Within r2SCAN, pyrite-type tin dioxide (Pa-3) is found to have a cell volume per atom of 11.1 Å³ per atom. Measurements on SnO2 (P42/mnm) find a volume of 11.92 Å³/atom (diffraction).

Within PET-OMat-S (machine-learned potential), tetragonal Ni9ZnIn2 (P4/mmm) is found to have a VRH shear modulus G of 59.96 GPa, an isotropic Young's modulus in the Voigt–Reuss–Hill (VRH) scheme of 160.1 GPa, an elastic constant C11 of 207.7 GPa, an elastic constant C12 of 135.6 GPa, an elastic constant C13 of 142.1 GPa and an elastic constant C33 of 197.2 GPa.

Within rVV10, 1T-platinum disulfide (P-3m1) (+1% (10-10) biaxial strain) (remark: doubtful) is found to have a direction-averaged hole mass m_h (harmonic mean) of 0.749 m_0.

hexagonal Mg6MnAs2 (P-62m) ([0001] axis strained by +1.5%, remaining dimensions unchanged) was studied in PBEsol, where its mean density of states in a window of roughly ±0.2 eV centred on E_F equals 0.596 states/eV per atom, its spin polarisation near the Fermi level equals -50.32 %, its largest on-site spin moment equals 3.429 Bohr magnetons, its magnetocrystalline anisotropy energy (MAE, easy axis positive) equals -0.003 meV atom⁻¹, its volumetric magnetocrystalline anisotropy K_mc (positive for easy axis, negative for easy plane) equals -0.026 MJ/m³ and its element-resolved orbital moment for the most magnetic element equals 0.031 Bohr magnetons.

monoclinic ZrTi3Pt4In2Sb2 (C2) was studied in PBEsol, where its direction-averaged hole mass m_h (harmonic mean) equals 0.736 m_0.

monoclinic AsOF (Cc) was studied in PBEsol+D3, where its electron band mass equals 0.84 m_0.

trigonal RbNaIrF6 (P312) was studied in PBEsol+SOC (remark: doubtful), where its magnetization M equals 0.04 Bohr magnetons per atom.

Within r2SCAN, WAs2 (Cmc21) is found to have a mean density of states in a window of roughly ±0.2 eV centred on E_F of 0.180 states/eV per atom.